Calculated properties

Crystal, Symmetry, System, Theory, Remark, Result, experiment
rhombohedral Si₅P₆O₂₅, R3̄, under biaxial strain of +3.6% in the (0001) plane, HSE06@PBE, -, calculated direct band gap 7.232 eV, -
monoclinic Mg₂Sn₂S₃Se, Cm, -, PBE+SOC, -, calculated direct band gap 1.042 eV, -
monoclinic BaB₂S₄, Cc, under biaxial strain of -1.2% in the (100) plane, MACE-MPA-0 (machine-learned potential), -, V/N 22.1 Å^3/atom, unstrained BaB2S4 (Cc): volume = 20.99 Å³/atom (diffraction)
rhombohedral lanthanum iron aluminum oxide La₂FeAlO₆, R3̄, -, r2SCAN+rVV10, doubtful: it includes the strain energy of another functional's geometry, formation energy from the elements -3.16 eV per atom, -
hexagonal intermetallic Mn₉InGa₂, P6̄2m, under biaxial strain of -1% in the (0001) plane, SCAN, doubtful, DOS within ~0.4 eV of EF 0.794 states/eV per atom; spin polarization near EF -12.75 %; maximum site-projected spin moment 2.737 μB, -
trigonal W₂Si₃C₅, P3m1, -, MACE-MPA-0 (machine-learned potential), -, formation energy from the elements 0.09 eV per atom, -
orthorhombic Pb₂SbNbO₆, Pmm2, -, SevenNet-l3i5 (machine-learned potential), -, formation energy from the elements -1.61 eV per atom, -
In6P5As, Pm, "+3% biaxial strain in the (001) plane, other dimensions held", HSE, "doubtful: the step to a band edge, which was taken from another method's bands, may not hold here", calculated E_gap 0.79 eV, -